Task: estimate the DFT (PBEsol) result for zinc-blende cadmium selenide (#216).
Answer: Poisson's ratio (Hill average) 0.367, longitudinal speed of sound in a polycrystal 3.599 km/s, transverse speed of sound in a polycrystal 1.650 km/s and elastic Debye temperature 181.7 K
In experiments on CdSe (P63mc), the Poisson's ratio is 0.37, the longitudinal speed of sound is 3.57 km/s (single crystal, low temperature, resonant Brillouin scattering) and the Debye temperature is 181 K. In experiments on CdSe (hexagonal, class 6mm, P63mc), the transverse speed of sound is 1540 m/s (piezoelectrically stiffened shear mode v4D).

Q: What does DFT (r2SCAN) give for Tl2SCl4Br2 (I4/mmm)?
A: The elastic constant C33 is 28.83 GPa, the elastic constant C44 is 12.10 GPa, the Poisson's ratio (Hill average) is 0.287, the longitudinal speed of sound in a polycrystal is 2.552 km/s, the transverse speed of sound in a polycrystal is 1.396 km/s and the elastic Debye temperature is 153.6 K.

Task: estimate the DFT (r2SCAN) result for orthorhombic LaO₂ScSe (#63) (+2.4% uniaxial strain along [100]).
Answer: calculated band gap 2.54 eV

Q: What does DFT (r2SCAN) give for trigonal F₆PtTl₂ (#164) (+1.5% uniaxial strain along [1-100])?
A: The lattice constant a is 6.015 Å, the lattice constant c is 4.708 Å, the density is 8.167 g/cm³, the mean distance to the nearest neighbour is 2.166 Å, the shortest distance from Tl to its first shell of neighbours is 2.887 Å and the longest distance from Tl to its first shell of neighbours is 3.037 Å.

Task: estimate the PBEsol+SOC result for Zr2TiS6 (P-31m).
Answer: hole mass (harmonic mean over directions) 0.614 m_e

Q: What does PBEsol+SOC give for rhombohedral Ca₂PtRh₃ (#166) (at 7.5 GPa)?
A: The density of states within about 0.2 eV of the Fermi level is 0.783 states/eV per atom.

Q: What does SevenNet-l3i5 (machine-learned potential) give for tetragonal NaSnTe₂ (#140)?
A: The lowest optical phonon at the zone centre (negative if imaginary) is -44.85 cm⁻¹.

Q: What does SevenNet-l3i5 (machine-learned potential) give for orthorhombic Al₃Mo₃NbTi (#25) (+3% shear strain between [100] and [001])?
A: The energy relative to the unstrained cell is 3.288 meV/atom and the shear stress is 2.182 GPa.

Q: What does DFT (PBEsol) give for orthorhombic As₂MnRhSr (#22)?
A: The net moment is 0.00 μB per atom.

Q: What does SevenNet-l3i5 (machine-learned potential) give for orthorhombic Al₄AsNP₂ (#25) (remark: without LO-TO splitting)?
A: The top optical phonon is 471 cm⁻¹.

Task: estimate the DFT (r2SCAN) result for monoclinic Hf₄Se₃Te (#9) (Cc order with 50% unlike pairs).
Answer: energy of formation -1.13 eV per atom

Task: estimate the PET-MAD-S 1.6 (machine-learned potential) result for rhombohedral BaP₂Zr (#166).
Answer: bulk modulus 73 GPa

Task: estimate the MACE-MPA-0 (machine-learned potential) result for ZnSiPBi (Cc).
Answer: shear modulus (Hill average) 18.23 GPa, Young's modulus (Hill average) 49.66 GPa, Poisson's ratio (Hill average) 0.362, longitudinal speed of sound in a polycrystal 3.866 km/s, transverse speed of sound in a polycrystal 1.798 km/s and elastic Debye temperature 207.4 K

Q: What does mBEEF give for cubic CrZn₁₂ (#204) (remark: not the ground state)?
A: The calculated band gap is 0.00 eV.

Q: What does vdW-DF2 give for Pb4S2SeTe (R3m) (R3m order with 10% unlike pairs)?
A: The calculated band gap is 0.48 eV.

Q: What does rVV10 give for monoclinic C₅H₅Cl₃Ti (#11) (at 0.5 GPa)?
A: The volume is 13.5 Å³ per atom.
In experiments on C5H5Cl3Ti (P21/m) at ambient pressure, the volume is 14.71 Å³/atom (296 K, diffraction).